Calculated properties

cubic perovskite NaNbO3
functional: GW (G0W0 from LDA)
calculated electronic band gap: 2.79 eV
measured: optical gap 3.29 eV (cubic, powder, polymerised gel synthesis, UV-visible absorption)

CuPt-ordered InP0.5As0.5, +1% uniaxial deformation along [0001], cell otherwise fixed
functional: r2SCAN
lowest optical phonon frequency at Γ (imaginary shown as negative): 50.43 cm^-1

O8Si3Zr (Cmmm)
functional: HSE03
calculated electronic band gap: 4.54 eV

S2TeZn3 (P3m1)
functional: r2SCAN
electron band mass: 0.16 m_0

AlAs5B4 (R3m)
functional: rev-vdW-DF2
formation energy: 0.03 eV atom⁻¹

Pb2S3Sn (Immm), ε_biax = +4.5% in the (001) plane
functional: PBEsol
distance from Pb to its farthest first-shell neighbor: 3.057 Å
strain perpendicular to the (001) plane: -3.221 %

LuNbO4 (P-4m2)
functional: PBEsol
calculated electronic band gap: 1.37 eV

paraelectric LiNbO3
functional: PBE
direction-averaged hole mass mh (harmonic mean): 1.883 m_0

Sn6GeSi3 (Cm)
functional: SevenNet-0 (machine-learned potential)
remark: without LO-TO splitting
maximum zone-center phonon frequency (no LO-TO splitting): 403 cm^-1

HfZrSiGeTe8, sheet, +2% uniaxial strain along a shortest lattice vector, other dimensions held
functional: PBE
electron band mass: 0.36 m_0

ClCs (Pm-3m), (110) plane strained biaxially by -4.5%, remaining dimensions unchanged
functional: PBE
lowest optical phonon frequency at Γ (imaginary shown as negative): 86.10 cm^-1
average ε∞: 2.918
measured: unstrained ClCs (Pm-3m): electronic permittivity 2.6

ordered Ga0.5Al0.5Sb (Cm)
functional: PET-OMAD-S (machine-learned potential)
atomic volume: 28.8 Å³/atom

CoFeMnPd (P4mm)
functional: PBEsol
calculated electronic band gap: 0.00 eV

Cs2AgAsCl6 (Fm-3m), on the lattice of Cs2AgSbCl6
functional: PBE
average nearest-neighbor distance ⟨dNN⟩: 2.848 Å
mean As-site bond distance (CN = 6): 2.564 Å

CCrNNb (P4/mmm)
functional: MACE-MPA-0 (machine-learned potential)
remark: not the ground state; without LO-TO splitting
maximum zone-center phonon frequency (no LO-TO splitting): 420 cm^-1

AgAu2In2 (P3m1)
functional: PBEsol+D3(BJ)
remark: doubtful
DOS near EF (about ±0.2 eV): 0.332 states/eV per atom

9R Li (R-3m), +1% uniaxial strain along [0001]
functional: r2SCAN
DOS near EF (about ±0.2 eV): 0.460 states/eV per atom
mean Fermi velocity ⟨vF⟩: 8.390 10⁵ m/s
strain-induced change in total energy: -0.178 meV per atom
σ_uniaxial (tensile > 0): 0.022 GPa

La3FeAl2O9 (P4/mmm), at 12 GPa
functional: revPBE
calculated electronic band gap: 0.00 eV

CdF4Sr (P4/nmm)
functional: PBEsol
Debye temperature from elastic constants: 318.3 K

GeSb2SeTe3 (R3m), ε_biax = +0.8% in the (0001) plane
functional: rev-vdW-DF2
remark: doubtful
DOS near EF (about ±0.2 eV): 0.272 states/eV per atom

AlLuTa2O8 (P2)
functional: PBEsol
electron band mass: 2.23 m_0

HfSe4Sn, ultrathin sheet
functional: HSE06
calculated electronic band gap: 0.00 eV

WSe3 (P4/nmm)
functional: r2SCAN
remark: doubtful
DOS near EF (about ±0.2 eV): 0.296 states/eV per atom

Nb3Se7TeW (P3m1)
functional: GFN1-xTB (tight binding)
remark: without LO-TO splitting
maximum zone-center phonon frequency (no LO-TO splitting): 301 cm^-1

ordered CdS0.6Se0.4 (R3m), ε_biax = +2% in the (0001) plane
functional: PBEsol
lattice constant a: 4.278 Å
unit cell dimension c: 50.54 Å
density ρ: 5.075 g cm⁻³
average nearest-neighbor distance ⟨dNN⟩: 2.560 Å
minimum first-shell coordination distance d_min of Cd: 2.531 Å
distance from Cd to its farthest first-shell neighbor: 2.644 Å

ordered Ge1.5Si1.5N4 (P-6)
functional: PET-OMat-S (machine-learned potential)
atomic volume: 11.6 Å³/atom

FeGeSc (P-62m), -0.8% [0001] uniaxial strain
functional: PBE
DOS near EF (about ±0.2 eV): 1.030 states/eV per atom
spin polarisation near the Fermi level: -50.03 %
highest spin magnetic moment among all atomic sites: 1.928 μB
strain-induced change in total energy: 0.453 meV per atom
σ_uniaxial (tensile > 0): -0.867 GPa
measured: FeGeSc (P-62m): ordered moment 0.53 μB (for Fe, at 4 K, by neutron diffraction, on a single crystal)

CdSSeZn (P3m1), +1.2% [0001] uniaxial strain
functional: PET-OMAD-S (machine-learned potential)
remark: without LO-TO splitting
maximum zone-center phonon frequency (no LO-TO splitting): 270 cm^-1

Se5Te (C2), ε_biax = +1% in the (010) plane
functional: PBEsol
distance from Se to its farthest first-shell neighbor: 2.669 Å
strain perpendicular to the (010) plane: -0.979 %

beta-cristobalite O2Si (I-42d), (001) plane strained biaxially by +1.5%, remaining dimensions unchanged
functional: PBE
strain-induced change in total energy: 0.508 meV per atom
mean biaxial stress (tension positive): 0.691 GPa

Si8Ti3V (Amm2)
functional: PET-OMat-S (machine-learned potential)
Voigt–Reuss–Hill shear modulus: 91.43 GPa
isotropic Young's modulus in the Voigt–Reuss–Hill (VRH) scheme: 224.0 GPa
Poisson's ratio (Voigt–Reuss–Hill average): 0.225
isotropic aggregate VP: 7.897 km s⁻¹
isotropic aggregate VS: 4.706 km s⁻¹
Debye temperature from elastic constants: 642.7 K

As2Cu3I2Ta (Cmm2), ε_biax = +1.5% in the (010) plane
functional: PBEsol
calculated electronic band gap: 0.37 eV